Calculated properties

SiGe3C4 in Pm by r2SCAN meta-GGA → mean distance from Si to its nearest neighbour 1.957 Å, mean distance from Ge to its nearest neighbour 2.097 Å
AlIn4N5 in Imm2 by B1WC → theoretical smallest direct gap 0.999 eV
Cu2AgPd3 in P-3m1 by DFT (PBEsol) → resistivity times mean free path, ρλ (in the basal plane) 7.181 10⁻¹⁶ Ω m², resistivity times mean free path, ρλ (along c) 13.01 10⁻¹⁶ Ω m², Poisson's ratio (Hill average) 0.344, longitudinal speed of sound in a polycrystal 4.832 km/s, transverse speed of sound in a polycrystal 2.355 km/s, elastic Debye temperature 327.6 K
AlGa2N3 in P3m1, +2% axial strain in the [0001] direction by DD-r²SCANH → theoretical band gap 3.94 eV; vs experiment: AlGa2N3 (alloy, P63mc): band gap 4.09 eV (film, photoluminescence peak)
Bi2Mg2Sr in I4/mmm, -2% isotropic strain within the (001) plane by SevenNet-l3i5+D3(BJ) (machine-learned potential) → energy relative to the unstrained cell 4.214 meV/atom, mean in-plane stress, positive in tension -1.134 GPa
LiGdPtGe2 in I-4m2 by DFT (PBEsol) → transverse speed of sound in a polycrystal 2.381 km/s, elastic Debye temperature 304.1 K
Al4NPAs2 in P-4m2, using the Ga4NPAs2 cell parameters by DFT-LDA → theoretical band gap 0.59 eV
HfTiNi6 in P-6m2 by DFT (PBEsol) → volume 11.9 Å³/atom